Simulation summary

r2SCAN predicts that ZrCuSiP in P4/nmm (wavelength: 633, thickness: 10) has a chroma C* of 4, a solar absorptivity of a planar surface of 49 %, a T_vis (daylight, 10 nm thick film) of 24 %, a spectral bandwidth of optical hyperbolicity of 0.00 eV and a reflectivity difference ΔR between polarisations at λ = 633 nm of 3 points. anisotropic Eliashberg theory in PBEsol gives L12 LiAu3 a Tc obtained by solving the anisotropic Eliashberg equations of 0.0 K. DD-r2SCANH with spin-orbit coupling predicts that BaTh(BO3)2 in R-3 has a calculated band gap of 7.76 eV. HSE06 gives hexagonal BaZrSe3 in P63/mmc a calculated band gap of 0.00 eV. r2SCAN, of the electrons alone, at long wavelengths predicts that Zn2SeS3 in P21 has an index of refraction (n) of 2.854 and a birefringence of 0.029. HSE06 predicts that PbGeO3 in Pm-3m has a calculated band gap of 0.91 eV. In the lab, PbGeO3 (phase not stated) shows an optical gap of 3.94 eV (powder, nanostructure, flower-like microstructures of nanorods 100-300 nm wide, optical absorption edge). HSE06, on the structure from r2SCAN predicts that Ruddlesden–Popper Sr3Ti2O7 has an ion-clamped dielectric constant from the HSE06 hybrid functional of 4.50. Experiment gives Sr3Ti2O7 (I4/mmm) an electronic permittivity of 4.7 (powder, infrared reflectivity fit). r2SCAN predicts that TiNi2ZnAl4 in I4/mmm has a minimum over directions of the r2SCAN phonon-limited resistivity ρ at 300 K of 16.41 μΩ·cm.